Task: estimate the HSE06 result for chalcopyrite zinc germanium diarsenide (temperature: 300).
Answer: lattice thermal conductivity along the most conductive direction at 300 K from the Boltzmann transport equation with HSE06 20.06 W/m-K, directionally averaged lattice thermal conductivity κ_L of the isotopically pure crystal at 300 K from the HSE06 phonon BTE 19.98 W/m-K, τ_4ph⁻¹/τ_tot⁻¹ for heat-carrying phonons at T = 300 K (HSE06, Boltzmann equation) 8.1 %, phonon mean free path at which the normalized cumulative κ_L reaches 0.5 (BTE with HSE06, T = 300 K) 233.2 nm, κ_lat (a axis, 300 K, HSE06 BTE) 19.10 W/m-K and phononic thermal conductivity κ_ph parallel to the crystallographic b axis at 300 K from the BTE at the HSE06 level 19.10 W/m-K
As measured, ZnGeAs2 (I-42d) has a thermal conductivity of 11 W/(m K) (300 K).